Calculated properties

We ran PBE+D3(BJ) on Ti$_2$SiTe$_6$ (C2/m) ((001)-plane biaxial strain: -2%) and found that its volume is 25.0 Å³ per atom.
When In3GaPAs3 (Pmm2) is calculated with PET-OMAD-S (machine-learned potential), the energy of formation is -0.22 eV per atom.
We ran DFT (PBEsol) on Cu$_2$TaYSi$_4$ (P4mm) and found that its lattice constant a is 3.637 Å, its lattice constant c is 9.373 Å, its density is 6.819 g/cm³, its mean distance to the nearest neighbour is 2.516 Å, its shortest distance from Cu to its first shell of neighbours is 2.346 Å and its longest distance from Cu to its first shell of neighbours is 2.572 Å.
When CaSrO$_2$ (R$\bar{3}$m) (under 4 GPa) is calculated with DFT (PBE), the elastic constant C33 is 199.0 GPa and the elastic constant C44 is 73.29 GPa.
When Ag$_2$K$_2$SeTe (P4mm) (uniaxial strain ε = +0.8% along [001]) is calculated with PET-OMat-S+D3(BJ) (machine-learned potential), the lowest optical phonon at the zone centre (negative if imaginary) is 34.87 cm⁻¹.
In the lab, Ti3Sn (P63/mmc) shows a = 5.916, c = 4.764 Å (hexagonal D0_19, literature value) and a density of 6 g/cm³. When D019 Ti3Sn (P63/mmc) is calculated with DFT (PBEsol), the lattice constant a is 5.843 Å, the lattice constant c is 4.704 Å, the density is 6.264 g/cm³ and the mean distance to the nearest neighbour is 2.883 Å.
When Zn$_3$SeTe$_2$ (P3m1) is calculated with DFT (PBE), the density is 5.337 g/cm³, the mean distance to the nearest neighbour is 2.577 Å, the lattice constant a is 4.272 Å, the lattice constant c is 10.44 Å and the mean distance from the Zn site to its 4 nearest neighbours is 2.615 Å.
When WTiO$_5$ (Amm2) (uniaxial strain ε = -0.8% along [010]) is calculated with DFT-LDA, the lattice constant a is 3.744 Å, the lattice constant b is 3.750 Å, the lattice constant c is 12.61 Å, the density is 5.848 g/cm³, the mean distance to the nearest neighbour is 1.871 Å and the shortest distance from W to its first shell of neighbours is 1.807 Å.
We ran PBE+SOC on WCoP (Pnma) (under 12 GPa) and found that its calculated band gap is 0.00 eV.
We ran DFT (PBEsol) on NbTaAl$_2$O$_8$ (Cm) (biaxially strained by +3.6% in the (001) plane, cell otherwise fixed) (remark: doubtful) and found that its hole mass (harmonic mean over directions) is 3.633 m_e.
When SnPdCuAg (Pm) is calculated with LAK, the calculated band gap is 0.00 eV.
We ran MACE-MPA-0 (machine-learned potential) on Au (R$\bar{3}$m) and found that its lowest optical phonon at the zone centre (negative if imaginary) is 34.84 cm⁻¹.
When NbLaBa$_2$O$_6$ (Fm$\bar{3}$m) is calculated with DFT (r2SCAN) (remark: doubtful: it includes the strain energy of another functional's geometry), the energy of formation is -3.24 eV per atom.
When Sb$_8$Se$_3$Te (P3m1) is calculated with DFT (r2SCAN) (remark: doubtful), the density of states within about 0.4 eV of the Fermi level is 0.422 states/eV per atom.
When P$_2$MnFeO$_6$ (R3m) is calculated with DFT (r2SCAN), the net moment is 0.00 μB per atom.
We ran PBE+D3(BJ) on TiF2Br2 (Cmmm) and found that its volume is 24.6 Å³ per atom.